We ran HSE06 hybrid DFT on K2NiF4-type Sr₂SnO₄ [I4/mmm] and found that its volume is 15 Å³ per atom.
We ran DFT (PBEsol) on rhombohedral PbCdSTe [R3m] (-3% biaxial strain in the (0001) plane) and found that its volume is 25 Å³ per atom.
When KPdF3 [Pm-3m] is calculated with DFT (PBEsol), the volume is 15 Å³ per atom.
When NaBaHfNbO6 [F-43m] is calculated with DFT (PBEsol), the volume is 13 Å³ per atom.
When ZnFeCr3AlSe8 [R3m] is calculated with MACE-MPA-0 (machine-learned potential) (remark: not the ground state), the volume is 21 Å³ per atom.
When trigonal PbGe₁₄Si [P3m1] is calculated with DFT-LDA, the volume is 23 Å³ per atom.
When orthorhombic BaPbAsCl [Pmm2] is calculated with BEEF-vdW, the volume is 35 Å³ per atom.
When monoclinic ordered CdSe₀.₇₅Te₀.₂₅ [Cm] (+2.4% biaxial strain in the (100) plane) is calculated with vdW-DF-cx, the volume is 30 Å³ per atom.
We ran rigid-ion Morse (force field) on K2NiF4-type Sr₂TiO₄ and found that its volume is 14 Å³ per atom. Measurements on it find a volume of 13.58 Å³/atom (diffraction).
We ran MS-B86bl on tetragonal NaCaIrH₆ [P4/nmm] (+1.6% biaxial strain in the (001) plane) and found that its volume is 11 Å³ per atom.
We ran r2SCAN meta-GGA on Sn3GeO8 [Pmmm] (-1% biaxial strain in the (010) plane) and found that its volume is 11 Å³ per atom.
We ran HSE06 hybrid DFT on monoclinic SrLaAgSe₃ [C2/m] and found that its volume is 28 Å³ per atom.
We ran DFT (PBEsol) on NbIr2Co [Amm2] and found that its volume is 14 Å³ per atom.
We ran r²SCAN+rVV10 on HfMnCoSn [F-43m] and found that its volume is 15 Å³ per atom.
When rhombohedral Ba₂CoB₂O₆ [R3̄m] (+1.2% biaxial strain in the (0001) plane) is calculated with SevenNet-0 (machine-learned potential), the volume is 13 Å³ per atom.
When trigonal Pb₅SnSe₆ [P3̄m1] (+3% biaxial strain in the (11-20) plane) is calculated with HSE06 hybrid DFT, the volume is 30 Å³ per atom.